Benchmark for Na3AlSe3 (P21/c)

Volume: calculated: r²SCAN+rVV10 24.56 Å³/atom | experiment: 25.46 Å³/atom (diffraction)